According to PBEsol, AgAuNiBi intermetallic [P3m1] has a V/N of 19 Å^3/atom.

According to SG4, Ca2Au5Al2 intermetallic [P4/mmm] (biaxial ε∥ = -1%, (100) plane) has a V/N of 20 Å^3/atom.

At the PBEsol level, W8Zn [I4/mmm] shows a V/N of 16 Å^3/atom.

At the PBEsol level, PrRhSi [P4/nmm] shows a V/N of 19 Å^3/atom.

At the OFR2 level, PtTe2 (platinum telluride) [P-3m1] (biaxial ε∥ = -2%, (0001) plane) shows a V/N of 24 Å^3/atom. In experiments on unstrained PtTe2 (P-3m1), the volume is 24.43 Å³/atom (diffraction).

At the HSE06+D3(BJ) level, C10H20N6NiO8S2 [P-1] (pressure: 2 GPa) (remark: doubtful: the cell isn't fully relaxed) shows a V/N of 8 Å^3/atom. Experimentally, C10H20N6NiO8S2 (P-1) at ambient pressure has a volume of 9.36 Å³/atom (293 K, diffraction).

According to rev-vdW-DF2, N3Cl [Cmc21] has a V/N of 17 Å^3/atom.

According to PBEsol, SiSe2 [P21/c] has a V/N of 25 Å^3/atom. In the lab, SiSe2 (Ibam) shows a volume of 28.28 Å³/atom (diffraction).

At the r2SCAN level, La2Ag4Al3Si [P-4m2] shows a V/N of 21 Å^3/atom.

According to r2SCAN, ordered Nb0.75Ta0.25Ti [P4/mmm] has a V/N of 17 Å^3/atom.

At the r2SCAN level, Hf2S3 [C2/m] shows a V/N of 20 Å^3/atom.

At the r2SCAN level, PbSn2S3 [P-3m1] shows a V/N of 25 Å^3/atom.

At the r2SCAN+SOC level, Ti6IrBi intermetallic [Pm-3] (pressure: 6 GPa) shows a V/N of 16 Å^3/atom.

At the PBEsol level, Ta2TiSiC4 [P3m1] (P3m1 order with 30% unlike pairs) shows a V/N of 13 Å^3/atom.

According to r2SCAN, CoPt2Ni3Si6 (cobalt platinum nickel silicide) [P4mm] has a V/N of 13 Å^3/atom.

At the PBEsol level, Ta4MoRuC2N4 [Cm] (biaxial ε∥ = +1%, (001) plane) shows a V/N of 11 Å^3/atom.